{"formula": "monoclinic KCe(SO4)2·H2O", "sg": "P21/c", "xc": "r²SCAN+U", "cell volume per atom [Å3/atom]": 13.1, "measured": "volume = 13.23 Å³/atom (293 K, diffraction)"}
{"formula": "tetragonal Sn12Sr3Y", "sg": "P4/mmm", "xc": "r²SCAN", "cell volume per atom [Å3/atom]": 27.8}
{"formula": "tetragonal CaIn9Sc2", "sg": "P4/mmm", "xc": "r²SCAN", "cell volume per atom [Å3/atom]": 23.6}
{"formula": "tetragonal AgAl7Ba2", "sg": "P-4m2", "xc": "r²SCAN", "cell volume per atom [Å3/atom]": 23.6}
{"formula": "orthorhombic AgCu2Zn", "sg": "Cmcm", "xc": "r²SCAN", "cell volume per atom [Å3/atom]": 13.4}
{"formula": "orthorhombic F2O5Rb3U2", "sg": "Cmcm", "xc": "r²SCAN+U", "cell volume per atom [Å3/atom]": 18.6}
{"formula": "rhombohedral F12Rb2ScV3", "sg": "R-3m", "xc": "r²SCAN+U", "cell volume per atom [Å3/atom]": 16.3}
{"formula": "orthorhombic SiTi3", "sg": "Pmmn", "xc": "r²SCAN", "cell volume per atom [Å3/atom]": 15.4}